First-principles data

1. LiMgCuAl (F-43m), (100) surface: GGA-PBEsol surface energy 1.22 J/m²
2. VK2RbO4 (Pnma, No. 62): r²SCAN formation energy -2.38 eV per atom
3. V2MgO6 (C2/m, No. 12): HSE volume 13.2 Å³ per atom [experiment: volume 11.28 Å³/atom (diffraction)]
4. MoMgB4 (Cmcm, No. 63): r²SCAN density 5.13 g/cm³, energy above competing phases -36 meV/atom, cohesive energy 5.74 eV/atom, states at Fermi level 0.04 per eV per atom
5. In8Zn8Sb8HTe8 (Cm, No. 8): r2SCAN+rVV10 volume 30.4 Å³ per atom
6. Zr2NiTe4 (P-3m1, No. 164): r²SCAN volume 26.6 Å³ per atom
7. AuPd2Zr6 (I4/mmm, No. 139), (109) facet: r²SCAN work function 3.87 eV
8. TbCsTeCl2 (Pnma, No. 62): HSEsol (remark: 4f levels left out) theoretical least direct gap 2.64 eV
9. BeRb2SiTe2Se2 (C2/c, No. 15): r2SCAN+rVV10 shear modulus 7 GPa, Young's modulus 19 GPa
10. Hf9Ta7N24 (R-3), (40-41) surface: r²SCAN surface energy 1.37 J/m²
11. ScHf2CN2 (P4/nmm): r²SCAN theoretical band gap 0.00 eV
12. BiPt4Pd5 (I4/mmm, No. 139): r²SCAN (remark: the magnetic order is undecided) net magnetic moment 0.12 μB per atom
13. Ta2B (P-3m1, No. 164), (01-12) facet: r²SCAN work function 3.96 eV
14. ordered SnTe0.5Se0.5 (P21/c, No. 14): the RPA on parting layers (on PBEsol's orbitals, with r2SCAN+rVV10's spacing and relaxation) exfoliation energy by the RPA 29.0 meV/Å²
15. Pd9Co4Fe3Mn2 (P4/mmm, No. 123): r²SCAN shear modulus 74 GPa, Young's modulus 195 GPa
16. Ag2CsTe2 (I4/mmm, No. 139): r²SCAN net magnetic moment 0.00 μB per atom